Computed values

rock-salt AgCl (Fm-3m), +1.5% uniaxial strain along [001]; r²SCAN; V/N: 21.4 A^3/atom; vs lab value: unstrained AgCl (Fm-3m): volume = 21.33 Å³/atom (diffraction)
hexagonal K₂CdZnBi₂ (P-6m2); r²SCAN; bulk modulus B: 21 GPa
rock-salt GeTe; GW (G₀W₀@LDA); calculated band-gap energy: 0.40 eV; vs lab value: GeTe (amorphous): optical gap = 0.7 eV (298 K, Tauc extrapolation, optical absorption)
orthorhombic NbTiV₂Si₄ (Pmmm), +2% equibiaxial strain in (010); GGA-PBEsol; distance from niobium to the furthest atom in its first coordination sphere: 2.894 Å; ε⊥ (normal to the (010) plane): -2.480 %
tetragonal perovskite PbTiO₃; r²SCAN; V/N: 13.0 A^3/atom; vs lab value: volume = 12.67 Å³/atom (158 K, diffraction)
orthorhombic TaSiCSn (Pmm2), -1.6% equibiaxial strain in (001); GGA-PBE (remark: doubtful); elastic strain energy: 5.965 meV per atom
rhombohedral CaAu₂ZrSn₂ (R3m); SevenNet-l3i5 (machine-learned potential) (remark: without LO-TO splitting); highest optical phonon frequency at Γ: 175 cm-1
ZrTaW4N6 (P3m1), +1.5% biaxial strain in the (0001) plane; GGA-PBEsol; cell length a: 2.966 Å; c-axis lattice parameter: 16.55 Å; volumetric mass density: 14.37 g cm⁻³; average distance from each atom to its closest neighbor: 2.166 Å; minimum first-shell distance around Ta: 2.208 Å; distance from tantalum to the furthest atom in its first coordination sphere: 2.208 Å
GaP, -2% equibiaxial strain in (001); PET-OMat-S (machine-learned potential); elastic strain energy: 7.173 meV per atom; average in-plane stress (σxx + σyy)/2 (tensile > 0): -2.777 GPa
monoclinic In₆AlN₂As₅ (Cm); PET-OMat-S (machine-learned potential); Debye temperature (elastic): 267.6 K
rhombohedral RhCo₃ (R-3m); PET-OMat-S (machine-learned potential); bulk modulus B: 187 GPa
epsilon-TiH₂ (I4/mmm); r²SCAN; cell length a: 3.200 Å; c-axis lattice parameter: 4.174 Å; volumetric mass density: 3.877 g cm⁻³; average distance from each atom to its closest neighbor: 1.910 Å; minimum first-shell distance around Ti: 1.910 Å; distance from titanium to the furthest atom in its first coordination sphere: 1.910 Å; vs lab value: a = 4.44 Å (ε, face-centred tetragonal, face-centred tetragonal cell, cathodically formed hydride layer), density = 3.9 g/cm³ (tetragonal)
orthorhombic Mo₂PtAg (Pmm2), [010] axis strained by -3.6%, remaining dimensions unchanged; LDA (remark: doubtful); elastic strain energy: 33.72 meV per atom
hexagonal TaNb₃N₄ (P-6m2); GGA-PBEsol; cell length a: 2.955 Å; c-axis lattice parameter: 11.04 Å; volumetric mass density: 10.26 g cm⁻³; average distance from each atom to its closest neighbor: 2.191 Å; minimum first-shell distance around N: 2.190 Å; distance from nitrogen to the furthest atom in its first coordination sphere: 2.202 Å
hexagonal WSiC₂ (P6₃mc); PET-OMat-S (machine-learned potential); bulk modulus B: 216 GPa
RuNi3Ge2Si2 (Pm), -2% biaxial strain in the (001) plane; GGA-PBE; V/N: 13.2 A^3/atom